First-principles data

Crystal	Space group	Method	Remark	Result	lab value
CO	P2₁3	vdW-DF3-opt2	without LO-TO splitting	highest phonon wavenumber at q = 0 (without LO–TO splitting) 2116 cm⁻¹	highest zone-centre phonon = 2139 cm⁻¹ (Raman scattering)
Li₈SF₆	R-3	B3LYP+SOC	-	calculated band gap Eg 6.44 eV	-
AgCu₅Sn₂	Amm2	OFR2	doubtful: it includes the strain energy of another functional's geometry	E_f 0.06 eV/atom	-
RbKNaAs	F-43m	PBEsol	-	E_f -0.30 eV/atom	-